{"compound": "Ag", "space_group": "Fm-3m", "system": "Fe substituting for Ag, 1 in 27", "method": "WC", "remark": "doubtful: it includes the strain energy of another functional's geometry", "substitution energy [eV]": 1.4}
{"compound": "CsSrCl3", "space_group": "Cmcm", "method": "PBE+D3(BJ)", "formation energy [eV/atom]": -2.4}
{"compound": "alpha-quartz GeO2", "space_group": "No. 152", "system": "(0001) surface, 5.7 Å film", "method": "PBEsol+SOC", "IP [eV]": 8.2}
{"compound": "GaAlAs2", "space_group": "C2", "system": "(100) surface, 8.1 Å film", "method": "PBE", "IP [eV]": 5.2}
{"compound": "hexagonal WMoO4", "space_group": "No. 187", "system": "Mo_W⁰, 24-atom cell", "method": "optB88-vdW", "computed largest energy gap near the Fermi level [eV]": 0.500, "computed HOMO-LUMO gap [eV]": 0.500}
{"compound": "tetragonal TaWMo", "space_group": "No. 107", "system": "(100) surface, 9.5 Å film", "method": "PBE", "remark": "doubtful: it includes the strain energy of another functional's geometry", "surface formation energy [J/m2]": 3.8}
{"compound": "rhombohedral PbSnSSe", "space_group": "No. 160", "system": "Bi_Pb, 1 in 7", "method": "PBEsol", "computed HOMO-LUMO gap [eV]": 0.000}
{"compound": "trigonal SnGe3Si8", "space_group": "No. 156", "system": "Ge_Si⁰ (site 3 of 8), 36-atom cell, from the pure elements", "method": "MACE-MPA-0 (machine-learned potential)", "ΔEf [eV]": 0.0}
{"compound": "trigonal CdZnSSe", "space_group": "No. 156", "method": "MACE-MPA-0 (machine-learned potential)", "formation energy [eV/atom]": -0.6}
{"compound": "monoclinic AlInGa4As6", "space_group": "No. 8", "system": "Ge_As (site 3 of 4), 1 in 18", "method": "PBEsol", "a [angstrom]": 7.030, "unit cell dimension b [angstrom]": 12.15, "unit-cell edge length c [angstrom]": 7.043, "average bond length at the dopant site (4 nearest neighbors) [angstrom]": 2.455, "volume change per atom [%]": 0.127}
{"compound": "geikielite (MgTiO3)", "space_group": "No. 148", "method": "MACE-MPA-0 (machine-learned potential)", "mean atomic volume [Å³ per atom]": 11, "measured": "volume 10.26 Å³/atom (diffraction)"}
{"compound": "cubic KRb3H4", "space_group": "No. 221", "method": "PBEsol", "average high-frequency dielectric constant": 2.933, "isotropically averaged refractive index n(λ → ∞)": 1.712, "ne − no": 0.000}
{"compound": "NiFe", "system": "slab model of the (110) surface, about 9 Å thick ({100} on the underlying cubic axes)", "method": "LDA", "magnetization M [Bohr magnetons per atom]": 1.6}
{"compound": "orthorhombic WMo2", "space_group": "No. 69", "system": "(100) surface, 7.8 Å film", "method": "PBEsol", "vacuum work function [eV]": 4.2}
{"compound": "triclinic SiGeC2O8", "space_group": "No. 1", "method": "PBE", "remark": "doubtful", "electron effective mass m* [m₀]": 1.02}
{"compound": "Al2Cd", "space_group": "I4/mmm", "method": "PBE", "a [angstrom]": 3.034, "unit-cell edge length c [angstrom]": 12.30}
{"compound": "tetragonal CaMnFeAs2", "space_group": "No. 119", "system": "(100) surface, 5.7 Å film", "method": "PBEsol", "magnetization M [Bohr magnetons per atom]": 0.9}
{"compound": "HfO2", "system": "slab model of the (001) surface, about 8 Å thick", "method": "PBE", "EA [eV]": 2.0}
{"compound": "rhombohedral Be3CdS2Te2", "space_group": "No. 160", "system": "V_Te⁰ (site 2 of 2), 32-atom cell, from the pure elements", "method": "PBE", "ΔEf [eV]": 4.2}
{"compound": "rock-salt PbS", "system": "(001) surface, 18.0 Å film", "method": "PBEsol", "surface formation energy [J/m2]": 0.3}
{"compound": "rhombohedral LiCaMg3B3N6", "space_group": "No. 166", "method": "r²SCAN", "formation energy [eV/atom]": -1.0}
{"compound": "rhombohedral GaAlSb2", "space_group": "No. 160", "system": "(11-20) surface, 4.4 Å film", "method": "PBE+D3(BJ)", "EA [eV]": 3.7}
{"compound": "trigonal LiCa2Ag3", "space_group": "No. 164", "method": "PBE", "density of states N(E) averaged over approximately EF ± 0.4 eV [states/eV per atom]": 0.480, "ω_max(Γ) of the simulation cell [cm^-1]": 217.7}
{"compound": "rhombohedral In3GaO6", "space_group": "No. 146", "system": "Zr_In (site 3 of 3), 1 in 12", "method": "PBEsol", "substitution energy [eV]": -4.3}